Simulation summary

PET-MAD-S 1.6 (machine-learned potential) gives the Sc-Hf-Ag compound ScHfAg₄ (#123) a cell volume per atom of 18.5 Å^3/atom.
r²SCAN predicts that rock-salt indium monoarsenide (#225) (ε_biax = -2% in the (001) plane) has a cell volume per atom of 22.2 Å^3/atom. In experiments on unstrained InAs (F-43m), the volume is 27.79 Å³/atom (diffraction).